## MnRu₅Al₄ (space group P4/mmm, #123)
r2SCAN results
average volume per atom: 13 Å³/atom

## NaCuTe (space group P4/nmm, #129)
r²SCAN+rVV10 results
average volume per atom: 22 Å³/atom
experiment: volume = 22.73 Å³/atom (diffraction)

## AgAl5 (space group P-3m1)
r2SCAN results
average volume per atom: 16 Å³/atom

## Bi₈MnAl₇(BO₃)₁₆ (space group C2, #5)
r2SCAN results
average volume per atom: 13 Å³/atom

## HgSi₂₉N₄₀ (space group Pm, #6)
r2SCAN results
average volume per atom: 11 Å³/atom

## ikunolite (Bi₄S₃)
rev-vdW-DF2 results
average volume per atom: 28 Å³/atom
experiment: volume = 27.83 Å³/atom (diffraction)

## Ra₂Sc₂O₅ (space group Pbam, #55)
r2SCAN results
average volume per atom: 16 Å³/atom

## CuZn₂AlSe₄ (space group I4̄, #82)
r2SCAN results
average volume per atom: 22 Å³/atom